{"compound": "Cu2Ba2O3", "space_group": "C2/m, No. 12", "method": "DFT (r2SCAN)", "calculated Eg [eV]": 2.17}
{"compound": "rock-salt lanthanum monoselenide", "space_group": "Fm-3m, No. 225", "experiment": "volume 27.82 Å³/atom (diffraction)", "method": "DFT (PBEsol)", "volume [A^3/atom]": 27.3}
{"compound": "AlGaB3N5", "space_group": "R3m, No. 160", "system": "-0.75% (0001) biaxial strain", "method": "MS0", "volume [A^3/atom]": 7.7}
{"compound": "Ag2LaBaSb2", "space_group": "P-3m1, No. 164", "method": "DFT (PBEsol)", "remark": "without LO-TO splitting", "highest optical phonon frequency at Γ [cm⁻¹]": 165}
{"compound": "GaSb3As4", "space_group": "P-3m1, No. 164", "system": "using the GaAl3As4 cell parameters", "method": "DFT (r2SCAN)", "density of states within about 0.2 eV of the Fermi energy [states/eV per atom]": 0.375}
{"compound": "CdMgSeS", "space_group": "Pmm2, No. 25", "method": "DFT (r2SCAN)", "density [g/cc]": 5.027, "mean nearest-neighbor separation [angstrom]": 2.694, "unit cell dimension a [angstrom]": 3.869, "unit-cell edge length b [angstrom]": 5.453, "lattice constant c [angstrom]": 7.758, "mean S–neighbor distance (6 nearest neighbors) [angstrom]": 2.736}
{"compound": "sodium hydrogen selenate", "space_group": "I-4, No. 82", "method": "TASK", "calculated direct band gap [eV]": 5.013}
{"compound": "InTl3Ba4As4", "space_group": "Cm, No. 8", "method": "DFT (PBEsol)", "unit cell dimension a [angstrom]": 22.97, "unit-cell edge length b [angstrom]": 4.578, "lattice constant c [angstrom]": 7.930, "density [g/cc]": 6.693, "mean nearest-neighbor separation [angstrom]": 2.998, "β (conventional cell) [degrees]": 110.2}